(100) triiron aluminide surface (I4/mmm), 6.0 Å film by HSE06 hybrid DFT → calculated band gap 0.0 eV; vs measured: bulk Fe3Al (Fm-3m): band gap 0 eV (metallic, no gap)
A15 V3Sn (Pm-3n), Ir substituting for V, 1 in 24 by r2SCAN+SOC (remark: doubtful: it includes the strain energy of another functional's geometry) → substitution energy -1.2 eV
Y6CuSe3S2 (C2/m), C substituting for S, 1 in 8 by HSE06 hybrid DFT (remark: doubtful: it includes the strain energy of another functional's geometry) → substitution energy 3.4 eV
Co₂FeNPt (P4/mmm), neutral iron on the platinum site (FePt), 30-atom cell, from the pure elements by DFT (PBEsol) → formation energy 0.4 eV
(110) AgBiSr₂ surface (Fm3̄m), 8.4 Å film by r2SCAN meta-GGA (remark: doubtful) → work function 3.0 eV
(110) InRu₂Y₃ surface (P4/mmm), 9.7 Å film by DFT (PBEsol) → density of states within about 0.2 eV of the Fermi level 0.799 states/eV per atom
AuGa₆Ru₅ (Immm) by r2SCAN+SOC → density of states within about 0.4 eV of the Fermi level 0.418 states/eV per atom
IrLaLu₅Te₂ (Amm2) by DFT (PBEsol) → formation energy -0.8 eV per atom
Ni3Sb (I4/mmm), (100) surface, 9.2 Å film by HISS → calculated band gap 0.0 eV
Ba₅S₃SeTe (Imm2) by HSE06 hybrid DFT → calculated band gap 2.6 eV
K₂O₈SSe (P1) by HSE06 hybrid DFT (remark: doubtful: it relaxed to a cell whose proportions differ from the given one's by over 8%) → volume 17 Å³ per atom
RuTi₄ (P1̄) by HSE06 hybrid DFT → density of states within about 0.4 eV of the Fermi level 0.870 states/eV per atom
La₂Pt₂Y (P4/mbm), neutral vacant yttrium site (VY), 30-atom cell, from the pure elements by DFT (PBEsol) → formation energy 1.3 eV
GaIr₂Y₅ (Fmmm), substitutional tantalum impurity at the yttrium site (TaY) (3-fold site), 1 in 20 by DFT (PBEsol) → density of states within about 0.4 eV of the Fermi level 0.930 states/eV per atom
Co₃InO₈Tl (Cm) by DFT (PBEsol) → density of states within about 0.4 eV of the Fermi level 0.654 states/eV per atom, spin polarisation near the Fermi level -28.43 %, shear modulus (Hill average) 63.12 GPa, Young's modulus (Hill average) 169.0 GPa, highest zone-centre vibration of the computed cell 650.4 cm⁻¹, largest spin moment on one atom 0.336 μB
(101̄0) BaMnP₂Se₈ surface (P3̄), 10.5 Å film by r2SCAN+rVV10 → largest spin moment on one atom 3.487 μB
ilmenite NiTiO3 (R-3), (11-20) surface, 7.5 Å film by HSE06 hybrid DFT (remark: not the ground state) → largest spin moment on one atom 1.742 μB
AlHf₂ (I4/mcm) by r2SCAN meta-GGA → lattice constant a 6.805 Å, lattice constant c 5.242 Å, density 10.51 g/cm³, mean distance to the nearest neighbour 2.806 Å, shortest distance between two atoms 2.621 Å; vs measured: a = 6.775 Å (polycrystal, X-ray powder diffraction), density 10.283 g/cm³ (X-ray)
LaBiO2Te (I4mm), Ge substituting for Bi, 1 in 5 by DFT (PBEsol) → substitution energy 1.0 eV
(001) CaP₂Pd₄ surface (P4₂/mnm), 5.5 Å film by MACE-MPA-0 (machine-learned potential) → surface energy 1.1 J/m²
Ba₂Cu₂S₅Th (C2/m) by HSE06 hybrid DFT → lattice constant a 13.68 Å, lattice constant b 4.141 Å, lattice constant c 9.456 Å, density 5.460 g/cm³, mean distance to the nearest neighbour 2.547 Å, β of the conventional cell 115.6 °; vs measured: a = 13.562, b = 4.116, c = 9.355 Å (100 K, X-ray diffraction, on the paper's own axes)
W3MoS4Te4 (Cm), sheet, 1 layer by SOGGA → ionization energy 5.0 eV
O₄TiV (I4₁md), substitutional nitrogen impurity at the oxygen site (N_O) (next to 1 Ti and 2 V), 1 in 24 by r2SCAN meta-GGA → lattice constant a 6.459 Å, lattice constant c 5.851 Å, mean distance from the doped site to its 3 nearest neighbours 1.932 Å, change in volume per atom 0.413 %
As₄Ga₃In₅P₄ (Cm) by HSE06 hybrid DFT → calculated widest gap near the Fermi level 1.080 eV, calculated gap between filled and empty levels 1.080 eV
Y6MoO12 (R-3), Hf substituting for Y, 1 in 12 by r2SCAN+D3(BJ) → substitution energy -0.1 eV
cobalt(II) fluorosulfate (P3̄), isolated sheet, 1 layer by SOGGA → largest spin moment on one atom 2.639 μB
(001) AuMg₃Pd surface (Cmcm), 9.4 Å film by TM → density of states within about 0.2 eV of the Fermi level 0.415 states/eV per atom
GdAlO3 perovskite (Pnma), (100) surface, 5.3 Å film by PBEsol+SOC → ionization energy 5.6 eV
(100) InLa₆Zn surface (I4/mmm), 13.2 Å film by DFT (PBEsol) → density of states within about 0.2 eV of the Fermi level 1.210 states/eV per atom
CrLiNaSe₄Ti (P2/m) by MS0 → calculated band gap 0.0 eV
lanthanum orthotantalate (Cmc2₁), substitutional barium impurity at the lanthanum site (BaLa), 1 in 4 by HSE06 hybrid DFT (remark: doubtful: it includes the strain energy of another functional's geometry) → substitution energy 4.5 eV
Y2Pt3ZnGa4 (P-4m2), neutral Y vacancy, 30-atom cell, from the pure elements by r2SCAN+SOC (remark: doubtful: it includes the strain energy of another functional's geometry) → formation energy 4.2 eV